We ran HSE06 hybrid DFT on a neutral Si vacancy (next to 4 Sn) in Sn2SiGe3 (space group P3m1) (36-atom cell) (remark: doubtful: the step to a band edge, which was taken from another method's bands, may not hold here) and found that its calculated energy separation between the highest filled and lowest empty states is 0.000 eV.
We ran PET-MAD-S 1.6 (machine-learned potential) on the (100) surface of Hf4PtCd (space group C2/m) (5.8 Å film) and found that its surface energy per unit area is 2.83 J m⁻².
When BaSrZr2O6 (space group I-42m, tetragonal) is calculated with DFT (PBE) (remark: doubtful: it includes the strain energy of another functional's geometry), the formation energy per atom is -3.25 eV/atom.
We ran LDA+SOC on a two-dimensional crystal of rhombohedral tungsten disulfide (2-layer) (remark: doubtful) and found that its valence band maximum below the vacuum level is 5.42 eV. As measured, WS2 (R3m) has an ionisation energy of 5.74 eV (film, 1 layer).
When the (11-20) surface plane of CdPbSSe (space group R3m, rhombohedral) (thickness t = 4.1 Å) is calculated with DFT (PBEsol), the E_vac − E_CBM is 3.35 eV.
We ran DFT (PBE) on the (010) surface plane of δ-dinickel silicide (thickness t = 7.4 Å) and found that its calculated band gap E_g is 0.00 eV. As measured, bulk Ni2Si (Pnma) has a band gap of 0 eV (metallic, no gap).
When Pb substituting for In in InGaSbAs (space group R3m) (1 in 7) is calculated with DFT (PBEsol) (remark: doubtful), the substitutional energy is 0.92 eV.
When the (100) surface plane of Li3AgCl3Br (space group I4mm, tetragonal) (thickness t = 10.3 Å) is calculated with DFT (PBE), the valence band maximum below the vacuum level is 5.89 eV.
When TiV2NbSi4 (space group Pmm2) is calculated with AM05, the average DOS within approximately ±0.4 eV of the Fermi level is 0.628 states/eV per atom.
We ran DFT (PBE) on Y4P2Se3 (space group P-43m, cubic) and found that its formation energy per atom is -1.23 eV/atom.
We ran r2SCAN+D3(BJ) on ZnCd3Te4 (space group P-43m) and found that its formation energy per atom is -0.52 eV/atom.
We ran PBE0 on neutral V_Ge (site 6 of 11) in Ge11Si (space group P3m1, trigonal) (48-atom simulation cell) and found that its maximum local spin moment is 0.000 μB.
When the (0001) surface plane of hcp lithium (space group P6_3/mmc, hexagonal) (thickness t = 15.0 Å) is calculated with revPBE, the average DOS within approximately ±0.2 eV of the Fermi level is 0.483 states/eV per atom.
We ran rSCAN on S_N (next to 1 Hf, 4 Ti and 1 Zr) in Hf2ZrTi3N6 (space group P2/m, monoclinic) (16.7% S doping) and found that its average DOS within approximately ±0.4 eV of the Fermi level is 0.446 states/eV per atom.
When neutral V_S in Cd4SSe3 (space group P3m1, trigonal) (32-atom simulation cell) is calculated with r2SCAN meta-GGA, the average nearest-neighbor outward relaxation at the defect site is -0.195 Å and the maximum host-atom displacement is 0.779 Å.
We ran r2SCAN meta-GGA on Ni_Mo in cubic Laves phase ZrMo2 (1-in-16 replacement) and found that its average DOS within approximately ±0.4 eV of the Fermi level is 0.705 states/eV per atom.
When Cu2HfZr3 (space group Cm, monoclinic) is calculated with DFT (PBEsol), the crystallographic density D_x is 8.602 g/cm3, the average nearest-neighbor distance is 2.630 Å, the unit-cell parameter a is 10.41 Å, the lattice parameter b is 3.200 Å, the c-axis lattice parameter is 8.054 Å and the β angle of the conventional unit cell is 123.6 deg.
We ran r2SCAN+D3(BJ) on the (010) surface plane of GeSn2N4 (space group P2_1/m, monoclinic) (thickness t = 6.6 Å) and found that its valence band maximum below the vacuum level is 6.07 eV.
We ran r2SCAN meta-GGA on a (010)-cut slab of TaTiSi2 (~10 Å thick, indexed on the ordered crystal's axes, outermost Ta replaced by V) and found that its calculated band gap E_g is 0.00 eV.
When P_O in monteponite (cadmium oxide) (1-in-16 replacement) is calculated with HSEsol, the calculated largest E_g near the Fermi energy is 0.280 eV and the calculated energy separation between the highest filled and lowest empty states is 0.000 eV. Measurements on undoped CdO (Fm-3m) find an optical gap of 2.5 eV.
When Bi_Mo (site 2 of 2) in WMo2S6 (space group Cm, monoclinic) (1-in-6 replacement) is calculated with mBJ (remark: doubtful: the moment doesn't fit the electron count, so bands are partly filled on this k-mesh), the net μ_spin per cell is 0.800 μB and the maximum local spin moment is 0.147 μB.
When the (001) surface plane of galena (lead sulfide) (space group Fm-3m, cubic) (thickness t = 14.7 Å) is calculated with PET-MAD-S 1.6 (machine-learned potential), the surface energy per unit area is 0.27 J m⁻².
We ran DFT-LDA on Sn_As in EuAgAs (space group P6_3/mmc, hexagonal) (25% Sn doping) (remark: doubtful) and found that its average DOS within approximately ±0.4 eV of the Fermi level is 0.918 states/eV per atom and its spin polarisation in the vicinity of the Fermi level is 84.81 %.
When the (11-20) surface plane of MoSiC2 (space group P3m1, trigonal) (thickness t = 9.3 Å) is calculated with r2SCAN meta-GGA, the surface energy per unit area is 2.03 J m⁻².